{"compound": "Ni4Nb4TaP4", "space_group": "I4/m", "method": "r2SCAN", "volume [A^3/atom]": 13.3}
{"compound": "ordered Rb0.5K0.5LiS", "space_group": "P4mm", "method": "r2SCAN", "volume [A^3/atom]": 22.7}
{"compound": "CdTe", "space_group": "P63/m", "method": "r2SCAN+rVV10", "volume [A^3/atom]": 42.4, "measured": "CdTe (F-43m): volume = 34.01 Å³/atom (diffraction)"}
{"compound": "CuY", "space_group": "Pm-3m", "method": "r2SCAN", "volume [A^3/atom]": 20.8}
{"compound": "MnFeBr6", "space_group": "C2/c", "method": "r2SCAN+U+rVV10", "volume [A^3/atom]": 27.7}
{"compound": "Li2(O2)Br2", "space_group": "C2/m", "method": "r2SCAN+rVV10", "volume [A^3/atom]": 19.6}
{"compound": "Nb3In2Se4S2", "space_group": "P-6m2", "method": "r2SCAN+rVV10", "volume [A^3/atom]": 21.7}
{"compound": "CoTl2Cl4", "space_group": "P21/m", "method": "r2SCAN+U+rVV10", "volume [A^3/atom]": 27.8}
{"compound": "VCr3Al2", "space_group": "P4mm", "method": "r2SCAN", "volume [A^3/atom]": 13.7}
{"compound": "Hf3SnCN", "space_group": "P-3m1", "method": "r2SCAN", "volume [A^3/atom]": 15.2}
{"compound": "CaAgAl3", "space_group": "Cmcm", "method": "r2SCAN", "volume [A^3/atom]": 20.4}
{"compound": "LaCmO2Cl2", "space_group": "P4mm", "method": "r2SCAN", "volume [A^3/atom]": 18.9}
{"compound": "Mn7Cr2Sc3", "space_group": "C2", "method": "r2SCAN", "volume [A^3/atom]": 16.9}
{"compound": "RuMnCrSb", "space_group": "F-43m", "method": "r2SCAN", "volume [A^3/atom]": 15.3}
{"compound": "CoAgCaCl5", "space_group": "C2/c", "method": "r2SCAN+U+rVV10", "volume [A^3/atom]": 25.7}
{"compound": "WTeO6", "space_group": "R-3", "method": "r2SCAN", "volume [A^3/atom]": 12.2}
{"compound": "Al2(AsO4)(OH)3", "space_group": "C2/m", "method": "r2SCAN", "volume [A^3/atom]": 10.2}
{"compound": "Nb2Se3", "space_group": "P21/m", "method": "r2SCAN+rVV10", "volume [A^3/atom]": 22.0, "measured": "volume = 20.02 Å³/atom (diffraction)"}
{"compound": "La3FeIn", "space_group": "Pm-3m", "method": "r2SCAN", "volume [A^3/atom]": 29.0}
{"compound": "FeSe2O6", "space_group": "P21/c", "method": "r2SCAN+U", "volume [A^3/atom]": 14.8}
{"compound": "GaTi2HfC", "space_group": "P4/mmm", "method": "r2SCAN", "volume [A^3/atom]": 15.4}
{"compound": "Cu2K3F7", "space_group": "I4/mmm", "method": "r2SCAN+U", "volume [A^3/atom]": 14.4, "measured": "volume = 14.77 Å³/atom (diffraction)"}
{"compound": "IrMg4Sr", "space_group": "Pmma", "method": "r2SCAN", "volume [A^3/atom]": 24.4}
{"compound": "Ni2NbTi", "space_group": "P4/mmm", "method": "r2SCAN", "volume [A^3/atom]": 13.7}
{"compound": "AuPt2Rh", "space_group": "P4/mmm", "method": "r2SCAN", "volume [A^3/atom]": 15.6}
{"compound": "Sc2Mg3", "space_group": "R-3m", "method": "r2SCAN", "volume [A^3/atom]": 23.8}
{"compound": "TaNbGe4", "space_group": "C2/m", "method": "r2SCAN", "volume [A^3/atom]": 16.2}
{"compound": "tetragonal Ta5Si3", "method": "r2SCAN", "volume [A^3/atom]": 15.8, "measured": "volume = 15.76 Å³/atom (diffraction)"}
{"compound": "TbPbRbBr6", "space_group": "P-31c", "method": "r2SCAN+rVV10", "volume [A^3/atom]": 38.6}
{"compound": "Ir2CaGe2", "space_group": "P4/nmm", "method": "r2SCAN", "volume [A^3/atom]": 18.0}
{"compound": "Sn2RhLa2", "space_group": "C2/m", "method": "r2SCAN", "volume [A^3/atom]": 28.3}
{"compound": "Sn2In6Zn", "space_group": "C2/m", "method": "r2SCAN", "volume [A^3/atom]": 25.5}